DFT results

At the DFT (r2SCAN) level, Cu3Pt2Sr [P6/mmm] (remark: metallic, and in good metals electrons carry most of the heat) shows a PBEsol Wiedemann-Franz electronic thermal conductivity κ_el at room temperature of 62 W/(m·K), a B/G ratio of 2.43, a speed of sound (longitudinal) of 4.18 km s⁻¹, a shear wave velocity of 2.15 km s⁻¹, an average elastic wave velocity v_m of 2.41 km s⁻¹, a Debye temperature (Θ_D) of 280 K and a minimum lattice thermal conductivity of 0.72 W/(m·K).

According to r2SCAN shifted to the HSE06 gap, Na2O6SnTe [P-31c] has an ordinary index n_o at 589 nm (E ⊥ c) of 1.80 and a refractive index n_c at 589 nm of 1.74.

At the DFT (r2SCAN) level, Cs2CdZn2O4 [C2/m] shows a number of 2p electrons per oxygen atom in filled states of 5.3 and an occupied O 2p band center relative to the valence band maximum of -2.13 eV.

According to DFT (r2SCAN), Al11CaRh [C2/m] has a computed bandgap of 0.00 eV.

According to DFT (r2SCAN), TiAuZn [P-62m] has a D(E_F) with spin-orbit interaction of 0.34 per eV per atom.

According to r2SCAN+rVV10, C4H18N2O9P2Zn [P-1] has an atomic volume of 8.5 Å^3/atom. As measured, it has a volume of 8.90 Å³/atom (295 K, diffraction).

According to DFT (r2SCAN), Ba2Ge2Ni3 [Pmma] has a R(450 nm) of 44 %, a R(550 nm) of 48 %, a R(633 nm) of 51 % and a R(650 nm) of 52 %.

According to DFT (r2SCAN), In3Np [Pm-3m] has a maximum spin moment within an atomic sphere of 3.84 μB. In the lab, In3Np (Pm-3m) shows an ordered moment of 1.5 μB (for Np, 4 K, Mössbauer spectroscopy).

According to DFT (r2SCAN), MgRh3Ta2 [P4/mmm] has a real part of the relative permittivity at 633 nm of -0.47 and an imaginary part of the relative permittivity at 633 nm of 23.

According to r2SCAN+rVV10, Rb2KScI6 [Fm-3m] has a ΔE_f of -1.54 eV per atom.

At the DFT (r2SCAN) level, akimotoite (MgSiO3) [R-3] shows an oxygen electric field gradient (V_zz) of -5.97 ×10²¹ V/m², an O quadrupolar asymmetry parameter η_Q of 0.74, a magnitude of e²qQ/h at the O site of 3.69 MHz and a max. NQR freq. (O) of 1.02 MHz.

At the DFT (r2SCAN) level, O8P2SnYb [C2/c] shows a saturation magnetization of 0.011 T and a spin polarization of the density of states at the Fermi level of -77 %.